Simulation summary

Crystal, Symmetry, System, Theory, Volume [Å³ per atom], observed
monoclinic Sc6As5S, C2/m, -, r2SCAN meta-GGA, 20.1, -
orthorhombic HfTi2N2, Immm, -, r2SCAN meta-GGA, 12.3, -
orthorhombic lithium titanyl phosphate, -, -, r2SCAN+U, 10.7, volume 10.67 Å³/atom (diffraction)
orthorhombic scandium digermanide (ScGe2), Cmcm, without spin polarization, r2SCAN meta-GGA, 18.4, -